Computed values

Task: estimate the r2SCAN result for LaFeAl<sub>4</sub>Ge<sub>2</sub> [R-3m].
Answer: density 4.769 g/cm³, mean distance to the nearest neighbour 2.555 Å, lattice constant a 4.082 Å, lattice constant c 32.42 Å and mean distance from the Fe site to its 8 nearest neighbours 2.467 Å

Q: What does r2SCAN give for Ga2C [P-3m1]?
A: The density is 6.519 g/cm³, the mean distance to the nearest neighbour is 2.137 Å, the lattice constant a is 3.203 Å, the lattice constant c is 4.342 Å and the mean distance from the Ga site to its 3 nearest neighbours is 2.137 Å.

Task: estimate the r2SCAN result for V<sub>3</sub>Co<sub>2</sub>Ir [C2/m].
Answer: density 10.49 g/cm³, mean distance to the nearest neighbour 2.489 Å, lattice constant a 7.969 Å, lattice constant b 3.719 Å, lattice constant c 5.134 Å and β of the conventional cell 105.5 °

Task: estimate the r2SCAN result for TiNbGeC [P63mc].
Answer: density 6.791 g/cm³, mean distance to the nearest neighbour 2.292 Å, lattice constant a 3.122 Å, lattice constant c 13.06 Å and mean distance from the Ge site to its 12 nearest neighbours 2.935 Å

Q: What does r2SCAN give for Au<sub>3</sub>Si [Cmmm]?
A: The density is 14.87 g/cm³, the mean distance to the nearest neighbour is 2.752 Å, the lattice constant a is 5.504 Å, the lattice constant b is 7.652 Å, the lattice constant c is 3.282 Å and the mean distance from the Au site to its 12 nearest neighbours is 2.920 Å.

Task: estimate the r2SCAN result for ordered Sb<sub>2</sub>Se<sub>0.5</sub>Te<sub>2.5</sub> [C2/m].
Answer: density 5.883 g/cm³, mean distance to the nearest neighbour 2.865 Å, lattice constant a 19.25 Å, lattice constant b 4.285 Å, lattice constant c 8.435 Å and β of the conventional cell 102.4 °

Q: What does r2SCAN give for CoRuPd<sub>4</sub>Al<sub>6</sub> [I4/mmm]?
A: The density is 7.622 g/cm³, the mean distance to the nearest neighbour is 2.580 Å, the lattice constant a is 4.144 Å, the lattice constant c is 18.97 Å, the mean distance from Co to its 8 nearest neighbours is 2.519 Å and the mean distance from Ru to its 8 nearest neighbours is 2.519 Å.

Q: What does r2SCAN give for ZnLaSn [I4/mmm]?
A: The density is 6.758 g/cm³, the mean distance to the nearest neighbour is 3.063 Å, the lattice constant a is 4.499 Å, the lattice constant c is 15.68 Å and the mean distance from the Zn site to its 12 nearest neighbours is 3.166 Å.

Task: estimate the r2SCAN result for Hf<sub>2</sub>SnC MAX phase [P6<sub>3</sub>/mmc].
Answer: density 11.69 g/cm³, mean distance to the nearest neighbour 2.475 Å, lattice constant a 3.333 Å, lattice constant c 14.40 Å and mean distance from the Sn site to its 12 nearest neighbours 3.195 Å
As measured, it has a density of 11.8 g/cm³ (theoretical density from lattice parameters) and a = 3.32, c = 14.388 Å.

Q: What does HSE06 give for K2H2Se [C2/c]?
A: The density is 2.277 g/cm³, the mean distance to the nearest neighbour is 2.230 Å, the lattice constant a is 9.642 Å, the lattice constant b is 5.444 Å, the lattice constant c is 9.457 Å and the β of the conventional cell is 110.7 °.

Task: estimate the r2SCAN result for In<sub>2</sub>STe<sub>2</sub> [Cc] (remark: doubtful: two programs disagree under PBEsol).
Answer: density 4.986 g/cm³

Q: What does r2SCAN give for Li<sub>3</sub>N [Pm-3m]?
A: The density is 1.004 g/cm³, the mean distance to the nearest neighbour is 1.931 Å, the lattice constant a is 3.862 Å and the mean distance from the Li site to its 2 nearest neighbours is 1.931 Å.
In experiments on Li3N (hexagonal, P6/mmm), the density is 1.2954 g/cm³.

Task: estimate the r2SCAN result for Ba<sub>3</sub>AlO [Pm-3m].
Answer: density 4.618 g/cm³, mean distance to the nearest neighbour 2.961 Å, lattice constant a 5.469 Å and mean distance from the Ba site to its 2 nearest neighbours 2.735 Å

Q: What does r2SCAN give for ordered Ga<sub>0.75</sub>Al<sub>0.25</sub>N [P-43m] (+1.6% biaxial strain parallel to (001))?
A: The density is 5.354 g/cm³, the mean distance to the nearest neighbour is 1.923 Å, the shortest distance from N to its first shell of neighbours is 1.901 Å, the longest distance from N to its first shell of neighbours is 1.961 Å and the strain normal to the (001) plane is -1.819 %.

Q: What does r2SCAN give for Hf<sub>2</sub>ZnNi<sub>3</sub>Al<sub>2</sub> [P-4m2]?
A: The density is 9.505 g/cm³, the mean distance to the nearest neighbour is 2.628 Å, the lattice constant a is 4.315 Å, the lattice constant c is 6.122 Å and the mean distance from the Zn site to its 8 nearest neighbours is 2.672 Å.

Q: What does r2SCAN give for CoGe<sub>2</sub> [Fm-3m]?
A: The density is 7.719 g/cm³, the mean distance to the nearest neighbour is 2.425 Å, the lattice constant a is 5.601 Å and the mean distance from the Ge site to its 4 nearest neighbours is 2.425 Å.
Experimentally, CoGe2 (face-centered orthorhombic) has a density of 7.5 g/cm³.

Task: estimate the r²SCAN+rVV10 result for Pb<sub>2</sub>TeBrCl [C2/m].
Answer: density 6.525 g/cm³, mean distance to the nearest neighbour 3.007 Å, lattice constant a 19.36 Å, lattice constant b 4.495 Å, lattice constant c 7.769 Å and β of the conventional cell 98.36 °

Task: estimate the HSE06+D3 result for Al<sub>2</sub>SeSCl<sub>2</sub> [Pm].
Answer: density 2.579 g/cm³, mean distance to the nearest neighbour 2.171 Å, mean distance from S to its 3 nearest neighbours 2.309 Å and mean distance from Se to its 3 nearest neighbours 2.421 Å

Q: What does r2SCAN give for Ti<sub>4</sub>CoSi [I422]?
A: The density is 5.134 g/cm³, the mean distance to the nearest neighbour is 2.543 Å, the lattice constant a is 6.058 Å, the lattice constant c is 4.908 Å and the mean distance from the Ti site to its 15 nearest neighbours is 2.951 Å.

Task: estimate the r2SCAN result for HfTi3Pd2 [P4mm].
Answer: density 8.820 g/cm³, mean distance to the nearest neighbour 2.757 Å, lattice constant a 3.138 Å, lattice constant c 10.23 Å and mean distance from the Pd site to its first shell of neighbours 2.909 Å

Q: What does r2SCAN give for Ru<sub>2</sub>ZnAl<sub>3</sub> [Cmmm]?
A: The density is 7.122 g/cm³, the mean distance to the nearest neighbour is 2.560 Å, the lattice constant a is 4.174 Å, the lattice constant b is 12.66 Å, the lattice constant c is 3.074 Å and the mean distance from the Zn site to its 14 nearest neighbours is 2.785 Å.

Q: What does r2SCAN give for Ca<sub>2</sub>MgTeO<sub>6</sub> [C2/m]?
A: The density is 4.653 g/cm³, the mean distance to the nearest neighbour is 2.012 Å, the lattice constant a is 9.478 Å, the lattice constant b is 5.489 Å, the lattice constant c is 5.502 Å and the β of the conventional cell is 125.1 °.

Task: estimate the r²SCAN+D3(BJ) result for ZrTaSnSe6 [P3m1].
Answer: density 6.503 g/cm³, mean distance to the nearest neighbour 2.661 Å, lattice constant a 3.701 Å, lattice constant c 18.61 Å and mean distance from the Zr site to its 6 nearest neighbours 2.673 Å

Task: estimate the r2SCAN result for ordered Mg<sub>0.5</sub>Cd<sub>0.5</sub>CoO<sub>2</sub> [R3m] (remark: not the ground state).
Answer: density 5.172 g/cm³, mean distance to the nearest neighbour 1.982 Å, lattice constant a 3.286 Å, lattice constant c 32.81 Å and mean distance from the Co site to its 4 nearest neighbours 1.986 Å

Q: What does r2SCAN give for LaCdGa2Al [I-4m2]?
A: The density is 6.493 g/cm³, the mean distance to the nearest neighbour is 2.726 Å, the lattice constant a is 4.389 Å, the lattice constant c is 11.09 Å and the mean distance from the Cd site to its 4 nearest neighbours is 2.681 Å.

Task: estimate the r2SCAN result for Ta<sub>3</sub>VRh<sub>4</sub> [I4/mmm].
Answer: density 13.82 g/cm³, mean distance to the nearest neighbour 2.751 Å, lattice constant a 5.652 Å, lattice constant c 7.565 Å, mean distance from V to its 12 nearest neighbours 2.776 Å and mean distance from Ta to its 12 nearest neighbours 2.776 Å

Q: What does r2SCAN give for FePtAgNi5 [P4/mmm]?
A: The density is 11.11 g/cm³, the mean distance to the nearest neighbour is 2.498 Å, the lattice constant a is 3.736 Å, the lattice constant c is 6.987 Å and the mean distance from the Ag site to its 12 nearest neighbours is 2.661 Å.

Task: estimate the r2SCAN result for CdO [Fm-3m] (uniaxial strain ε = -1.6% along [001]).
Answer: density 8.223 g/cm³, mean distance to the nearest neighbour 2.315 Å, shortest distance from Cd to its first shell of neighbours 2.315 Å, longest distance from Cd to its first shell of neighbours 2.366 Å and mean transverse strain 0.573 %
As measured, unstrained CdO (Fm-3m) has a density of 8.15 g/cm³ (293 K, crystalline).

Task: estimate the PBEsol result for MnFe<sub>2</sub>Co<sub>3</sub>Si<sub>6</sub> [C2/m].
Answer: density 6.847 g/cm³, mean distance to the nearest neighbour 2.366 Å, lattice constant a 7.781 Å, lattice constant b 5.471 Å, lattice constant c 6.127 Å and β of the conventional cell 107.8 °

Task: estimate the r2SCAN result for hexagonal Sc<sub>3</sub>In [P6<sub>3</sub>/mmc].
Answer: density 4.465 g/cm³, mean distance to the nearest neighbour 3.174 Å, lattice constant a 6.435 Å, lattice constant c 5.179 Å and mean distance from the Sc site to its 12 nearest neighbours 3.204 Å
In the lab, Sc3In (P63/mmc) shows a density of 4.38 g/cm³ (hexagonal) and a = 6.42, c = 5.18 Å (X-ray diffraction).

Q: What does r2SCAN give for Ni<sub>3</sub>PdGa<sub>8</sub> [Pm-3m]?
A: The density is 7.534 g/cm³, the mean distance to the nearest neighbour is 2.453 Å, the lattice constant a is 5.700 Å and the mean distance from the Ga site to its 10 nearest neighbours is 2.698 Å.

Task: estimate the r2SCAN result for InWN3 [R3c].
Answer: density 9.335 g/cm³, mean distance to the nearest neighbour 1.927 Å, lattice constant a 5.372 Å, lattice constant c 14.55 Å and mean distance from the In site to its 6 nearest neighbours 2.281 Å